Compound  Space group  System  Method  Remark  Ionization potential (IP) [eV]  measured
SrMgSe2  R-3m  (10-10) surface, 9.5 Å film  PBEsol  doubtful: the cells may differ in a second way, such as a distortion that only some of them made, so their differences needn't come from the stated change  4.42  -
Rb$_2$TeCl$_2$Br$_4$(1 0 1) slab  No. 87  12.2 Å slab  SCAN+rVV10  -  6.34  -
GaNbO4  I41md  (110) surface, 9.3 Å film  HSE06  -  9.00  -
Ga$_4$ZnAs$_4$S(11-20) slab  No. 160  6.0 Å slab  r²SCAN  -  5.37  -
CrCoS$_2$Br$_2$  No. 11  2D slab, 1 monolayer  vdW-DF  -  5.74  -
CsCdInP2  C2/m  (100) surface, 13.7 Å film  r2SCAN+SOC  -  3.70  -
BiScCa$_2$O$_6$(0 1 0) slab  No. 14  8.6 Å slab  PBEsol  -  6.08  -
IrKF$_6$(11-20) slab  No. 166  7.6 Å slab  HSE06  -  8.59  -
AuYbSb(10-10) slab  No. 186  8.1 Å slab  HSE06  -  4.41  -
SnZrSSe$_3$  No. 6  2D slab, 1 monolayer  r2SCAN+D3(BJ)  doubtful  6.29  -
AlBAs$_2$(11-20) slab  No. 160  7.3 Å slab  HSE06  -  5.63  -
CrBaO$_4$(0 0 1) slab  No. 63  11.9 Å slab  PBEsol  -  6.91  -
sphalerite ZnTe(1 1 0) slab  -  4.3 Å slab  PBEsol  -  5.35  ionisation energy 5.75 eV ((110) face)
BeTlBr3  C2/m  (001) surface, 21.7 Å film  HISS+SOC  -  7.63  -
SrAgBi  P63mc  (11-20) surface, 7.3 Å film  HSE06  -  3.99  -
In5N4P  R3m  (11-20) surface, 7.2 Å film  r²SCAN  -  5.18  -
MgSr$_2$Sb$_2$(1 0 0) slab  No. 36  4.7 Å slab  r²SCAN  -  3.79  -
tetragonal CsAuBr3 perovskite (100) surface  I4/mmm  15.3 Å film  PBEsol  -  6.12  -
ScSr$_2$SbO$_6$  -  (010) slab, roughly 11 Å in thickness, outermost O sites occupied by S  HSE06  -  7.09  -
Bi$_2$KRbO$_4$(1 0 0) slab  No. 5  16.3 Å slab  LDA  -  5.30  -
ordered HfS$_{1.2}$Se$_{0.8}$  No. 12  2D slab, 2-layer-thick film  HISS  -  6.89  -
AgBS$_2$  -  (100) slab, thickness t ≈ 13 Å (ordered-cell indices), Se substitution at the outermost S sites  HSE06  -  6.19  -
TiCsSeS$_2$(1 1 0) slab  No. 2  3.4 Å slab  HSE06  doubtful: the k-mesh, or the interpolation on it, may be too coarse  3.66  -
SrMg2As2  P-3m1  (11-20) surface, 13.2 Å film  HISS  -  4.82  -